Simulation summary

cesium peroxide (CsO) (F-43m, cubic), 1 GPa by PBE -> atomic volume 33.7 Å³ per atom [lab value: CsO (Immm) at ambient pressure: volume 26.11 Å³/atom (diffraction)]
Pb2TeS (P4/mmm, tetragonal) by PBE -> atomic volume 31.6 Å³ per atom
cubic ZrO2 (Fm-3m), at 12 GPa by LDA -> atomic volume 10.2 Å³ per atom [lab value: ZrO2 (Fm-3m) at ambient pressure: volume 10.99 Å³/atom (diffraction)]
W2MoC3 (P-6m2, hexagonal), under uniaxial strain of +1% in the [11-20] direction by PBE -> atomic volume 10.5 Å³ per atom